In experiments on ReFeBa2O6 (I4/mmm), the saturation moment per atom is 0.3 μB (high-field magnetization). When ReFeBa₂O₆ (No. 139) is calculated with r²SCAN, the magnetic moment is 0.30 μB per atom.
When NiPd (No. 166) (+1.5% biaxial strain in the (0001) plane) is calculated with PBEsol, the magnetic moment is 0.53 μB per atom.
We ran r²SCAN on PVO₄ (No. 65) (on the lattice of PNbO4) and found that its magnetic moment is 0.33 μB per atom.
When RuTaO₄ (No. 14) is calculated with PBEsol, the magnetic moment is 0.11 μB per atom.
We ran AM05 on Fe₃Mn (No. 65) and found that its magnetic moment is 1.80 μB per atom.
We ran PBE on EuSnN2 (P3m1) (-1% biaxial strain in the (10-10) plane) and found that its magnetic moment is 1.65 μB per atom.
Measurements on RbNiF3 (6H hexagonal perovskite, P63/mmc) find a saturation moment per atom of 0.152 μB (4.2 K). When cubic rubidium nickel fluoride (No. 221) is calculated with PBE+U, the magnetic moment is 0.00 μB per atom.
We ran LDA on HfVO4 (R-3m) and found that its magnetic moment is 0.17 μB per atom.